Crystal	Symmetry	System	Functional	Remark	Elastic Debye temperature θD [K]	measured
TiBi₂Sb	Cmc2₁, no. 36	with the lattice vectors of HfBi₂Sb	r2SCAN	-	181.5	-
Cd5OS4	I-4m2	-	r2SCAN	-	212.1	-
Mn₂Al	I4/mmm, no. 139	-	HSE06	-	675.8	-
MgHg2ZnTe4	P-4m2	-	PBEsol	-	159.4	-
AgNa₄Cl₅	Immm, no. 71	with the lattice vectors of KNa₄Cl₅	HSE06	-	206.0	-
WN₂	R3̄m, no. 166	-	HSE03	-	376.4	-
Ni₃Al	Cmmm, no. 65	-	EAM (force field)	-	497.4	Ni3Al (Pm-3m): Debye temperature = 438 K (single crystal, from elastic constants, from elastic moduli, Leibfried method)
Ga₂Al₄P₅As	Cm, no. 8	-	PET-OMAD-S+D3(BJ) (machine-learned potential)	-	437.2	-
SrMnGa3	Pm-3m	-	r2SCAN	-	311.0	-
Sr₂CN₂H₂	P3̄m1, no. 164	-	PBEsol	-	293.5	-
Hf3Pt	Cmcm	-	r2SCAN	-	181.8	-
hcp Sn	P6₃/mmc, no. 194	-	MACE-MPA-0 (machine-learned potential)	-	90.61	Sn (phase not stated): Debye temperature = 200 K (metallic tin)
LaPtGaSi	Cmcm, no. 63	-	PBEsol	-	306.0	-
Cs₄IrS₄	C2/m, no. 12	-	r2SCAN	not the ground state	130.7	-
ScAuSn	Pnma	-	PET-MAD-S 1.6 (machine-learned potential)	-	199.5	-
CuPt	Pmma, no. 51	-	HSE06	-	203.8	CuPt (R-3m): Debye temperature = 314 K (from the low-temperature heat capacity, on a sample with 50.44 at.% Pt)